First-principles data

| formula | space group | case | functional | result | measured |
|---|---|---|---|---|---|
| AlZnBa4 | P4/mmm | neutral interstitial Ar atom, supercell of 24 atoms | DFT (r2SCAN) | density of states within about 0.4 eV of the Fermi level 0.836 states/eV per atom | - |
| Al5CrV3 | Imm2 | - | DFT-PBEsol | density of states within about 0.4 eV of the Fermi level 0.830 states/eV per atom; spin polarisation near the Fermi level 8.28 %; shear modulus (Hill average) 38.97 GPa; Young's modulus (Hill average) 106.4 GPa; highest zone-centre vibration of the computed cell 373.3 cm⁻¹; largest spin moment on one atom 1.056 μB | - |
| RuYP | P-62m | Au-on-Ru substitution, 1 out of 9 | DFT-PBEsol | density of states within about 0.4 eV of the Fermi level 0.418 states/eV per atom | - |
| Ge2SnTe4 | P-1 | Bi-on-Ge substitution, 1 out of 10 | DFT-PBEsol | density of states within about 0.4 eV of the Fermi level 0.402 states/eV per atom | - |
| ZrSi2 (zirconium disilicide) | C2/c | - | optB88-vdW | density of states within about 0.4 eV of the Fermi level 0.274 states/eV per atom | - |
| ordered Zr0.25Ti1.75C | Pm | - | DFT (r2SCAN) | density of states within about 0.4 eV of the Fermi level 0.622 states/eV per atom | - |
| L21 Co2MnGe | - | - | hybrid DFT (HSE06) | density of states within about 0.4 eV of the Fermi level 0.485 states/eV per atom; spin polarisation near the Fermi level -32.78 %; largest spin moment on one atom 3.666 μB | ordered moment = 3.25 μB (for Mn, XMCD) |
| PdYCa2Sr | P4/mmm | - | DFT (r2SCAN) | density of states within about 0.4 eV of the Fermi level 0.855 states/eV per atom | - |
| SnGa4Zn3Ca2 | C222 | - | r2SCAN+SOC | density of states within about 0.4 eV of the Fermi level 0.223 states/eV per atom | - |
| Al2NbTi | I-4m2 | - | r2SCAN+SOC | density of states within about 0.4 eV of the Fermi level 0.605 states/eV per atom | - |
| Cu2Y2Mg | P4/mbm | - | DFT (r2SCAN) | density of states within about 0.4 eV of the Fermi level 0.831 states/eV per atom | - |
| Ag3Sr5 | Fmmm | - | r2SCAN+SOC | density of states within about 0.4 eV of the Fermi level 0.676 states/eV per atom | - |
| Al9Cu4Pt2 | R3 | - | hybrid DFT (HSE06) | density of states within about 0.4 eV of the Fermi level 0.187 states/eV per atom | - |
| GaLuY6O | F-43m | - | vdW-DF2 | density of states within about 0.4 eV of the Fermi level 1.066 states/eV per atom | - |
| MoTi2ZrN2 | P2/m | - | vdW-DF3-opt1 | density of states within about 0.4 eV of the Fermi level 0.523 states/eV per atom | - |
| Mo2Ta2Se7Te | Pm | neutral antisite Se on the Mo sublattice (next to 5 Se and 1 Te), supercell of 24 atoms | hybrid DFT (HSE06) | density of states within about 0.4 eV of the Fermi level 0.299 states/eV per atom | - |